Computed values

* alpha-tantalum hemicarbide: DFT (PBE) volume 14 Å³ per atom; vs measured: volume 13.77 Å³/atom (293 K, diffraction)
* O₈SnTi₃ (R3̄): DFT (PBEsol) volume 10 Å³ per atom
* C (carbon), substitutional P (P_C) in a sheet, 1-in-32 replacement: DFT (PBEsol) (remark: doubtful: the result may have an error that comes from the set-up or the analysis) largest spin moment on one atom 0.052 μB
* B₂SiV₅ T2 phase, substitutional C on the B site (C_B), 25% C doping: r2SCAN meta-GGA density of states within about 0.4 eV of the Fermi level 0.348 states/eV per atom
* HfZrO4 (Pmmn), (100) surface, 5.3 Å film: SevenNet-l3i5 (machine-learned potential) surface energy 1.6 J/m²
* BiSb3STe5 (Cm), sheet, 1 layer: PBE+D3(BJ) cleavage energy 0.6 J/m²
* BaH2 (Pnma), Sr substituting for Ba, 1 in 8: PBE0 computed widest gap near the Fermi level 4.464 eV, computed gap between filled and empty levels 4.464 eV
* monoclinic AlGaO₃ (001) surface (C2/m), 11.0 Å slab: PBE0@PBE computed smallest direct gap 4.237 eV; vs measured: AlGaO3 (alloy, R-3c): band gap 6.45 eV (film, XPS energy-loss onset)
* Pb4TeSSe2 (P4mm), (110) surface, 9.2 Å film: DFT (PBEsol) surface energy 0.3 J/m²
* In₃PSb₂ (010) surface (Imm2), 20.1 Å slab: DFT-LDA ionization energy 4.7 eV
* Al₂C₂TiV₃ (P3m1): r2SCAN meta-GGA lattice constant a 2.920 Å, lattice constant c 13.30 Å
* RhCuAl4 (I422), neutral Cu vacancy, 24-atom cell: DFT (PBE) mean outward shift of the defect site's first shell of neighbours -0.040 Å, largest shift of a host atom 0.047 Å
* alpha-ThSi2-type LaSi2 (I41/amd), In substituting for Si, 1 in 20: PET-OMAD-S (machine-learned potential) substitution energy 0.3 eV
* chalcopyrite silver indium diselenide (110) surface (I4̄2d), 8.6 Å slab: r2SCAN meta-GGA surface energy 0.3 J/m²
* CMoN₂Nb₂ (112̄0) surface (P6̄m2), 5.9 Å slab: r2SCAN meta-GGA (remark: doubtful: it includes the strain energy of another functional's geometry) surface energy 2.8 J/m²
* GeSSnTe (010) surface (Cm), 4.2 Å slab: DFT (PBE) surface energy 0.2 J/m²
* Ga₂O₃ (gallia) (R3̄), (112̄0)-oriented surface, 7.6 Å slab: HSE06@PBE computed band gap 3.6 eV; vs measured: Ga2O3 (phase not stated): band gap 4.8 eV (native surface oxide on Ga)
* BLiSe₂ (112̄0) surface (P3m1), 8.8 Å slab: PBE+D3(BJ) (remark: doubtful: it includes the strain energy of another functional's geometry) surface energy -0.2 J/m²
* WSSe (P-3m1), sheet, 5 layers: DFT (PBE) (remark: doubtful) ionization energy 4.3 eV
* AlCu (101̄1) surface (R3̄m), 9.6 Å slab: DFT (PBE) mean distance to the nearest neighbour 2.489 Å, distance between the film's outermost nuclei 8.486 Å, shortest distance between two atoms 2.481 Å
* C₂Si₂SnTa (Imm2), substitutional N on the C site (N_C) (next to 4 Si), 25% N doping: PBE+rVV10L density of states within about 0.4 eV of the Fermi level 0.204 states/eV per atom
* AsGa₃Sb₂ (P3m1), substitutional Se on the As site (Se_As), 1-in-4 replacement: revPBE density of states within about 0.4 eV of the Fermi level 0.117 states/eV per atom
* GeSb₂Te₄ (GST124), two-dimensional crystal: optB86b-vdW (remark: doubtful) ionization energy 4.6 eV
* CaCd₂P₂ (P3̄m1): HSE06 hybrid DFT computed smallest direct gap 1.637 eV; vs measured: band gap 1.58 eV (powder, photoluminescence)